DFT results

Q: What does PBEsol give for Fe2MnNi2Pd3 (Amm2, #38) (remark: not the ground state)?
A: The average volume per atom is 12.7 Å³/atom.

Q: What does PET-OMat-S (machine-learned potential) give for In3Ga2P5 (R3m) (-1.5% uniaxial strain along [11-20])?
A: The average volume per atom is 24.0 Å³/atom.

Task: estimate the r2SCAN+D3(BJ) result for C2SiZr (P63mc, #186).
Answer: average volume per atom 13.2 Å³/atom

Q: What does RPBE give for WC-type NNb?
A: The average volume per atom is 11.1 Å³/atom.
Experimentally, NNb (P-6m2) has a volume of 10.44 Å³/atom (diffraction).

Task: estimate the PET-OMat-S (machine-learned potential) result for Al2O6SrTi (Imm2, #44) (under 3 GPa pressure).
Answer: average volume per atom 10.2 Å³/atom

Task: estimate the rSCAN result for LuCdSn (F-43m).
Answer: average volume per atom 26.1 Å³/atom

Q: What does PET-OMAD-S (machine-learned potential) give for KO6YZr2 (P4/mmm, #123)?
A: The average volume per atom is 13.5 Å³/atom.

Q: What does PBE give for ordered Sn0.2Ge0.1Si0.7 (Cm, #8) ((010) in-plane biaxial strain of +1%)?
A: The average volume per atom is 23.8 Å³/atom.

Q: What does PBEsol give for FeLuO4Zn (R3m, #160)?
A: The average volume per atom is 11.7 Å³/atom.

Task: estimate the PBE result for ordered CdSe0.5Te0.5 (R-3m, #166).
Answer: average volume per atom 26.2 Å³/atom

Task: estimate the PBE result for Fe2Ni8PdPt (Pm, #6).
Answer: average volume per atom 11.9 Å³/atom

Q: What does PBEsol give for MgO3Zr (R-3, #148) (under 3 GPa pressure)?
A: The average volume per atom is 11.3 Å³/atom.

Task: estimate the rev-vdW-DF2 result for BC8 Sn (+2% uniaxial strain parallel to [001]).
Answer: average volume per atom 34.3 Å³/atom
In the lab, unstrained Sn (I41/amd) shows a volume of 27.05 Å³/atom (diffraction).

Task: estimate the vdW-DF-cx result for Ni4ZnZr (F-43m, #216) ((110) in-plane biaxial strain of +0.8%).
Answer: average volume per atom 12.6 Å³/atom

Task: estimate the PET-MAD-S 1.6+D3(BJ) (machine-learned potential) result for Cs2F6Sn (Fm-3m, #225).
Answer: average volume per atom 20.8 Å³/atom

Task: estimate the PET-MAD-S 1.6 (machine-learned potential) result for AgCd (Pm-3m, #221).
Answer: average volume per atom 18.8 Å³/atom
In experiments on it, the volume is 18.46 Å³/atom (diffraction).

Q: What does LDA give for ordered Al0.75Ga0.25H3 (R-3m, #166)?
A: The average volume per atom is 11.2 Å³/atom.

Task: estimate the PBE result for C4TiVZr2 (Pmmm, #47) (+3% uniaxial strain parallel to [100]).
Answer: average volume per atom 11.6 Å³/atom

Task: estimate the PBE result for α-AlLiO2 ((0001) in-plane biaxial strain of +1.2%).
Answer: average volume per atom 8.4 Å³/atom
Measurements on unstrained AlLiO2 (P41212) find a volume of 10.43 Å³/atom (345 K, diffraction).

Task: estimate the PET-MAD-S 1.6+D3(BJ) (machine-learned potential) result for ordered W0.5Mo0.5SSe (P-3m1, #164) (-1% uniaxial strain parallel to [1-100]).
Answer: average volume per atom 19.1 Å³/atom

Task: estimate the PBEsol result for La2Li2Si2Sn (Cmc21, #36).
Answer: average volume per atom 22.0 Å³/atom

Task: estimate the SevenNet-0 (machine-learned potential) result for Ga2O6SiZn (P4/mmm, #123).
Answer: average volume per atom 10.2 Å³/atom

Task: estimate the revPBE result for GeN2Zr (R-3m, #166).
Answer: average volume per atom 13.4 Å³/atom

Q: What does PBE+U give for olivine CoO4P?
A: The average volume per atom is 11.7 Å³/atom.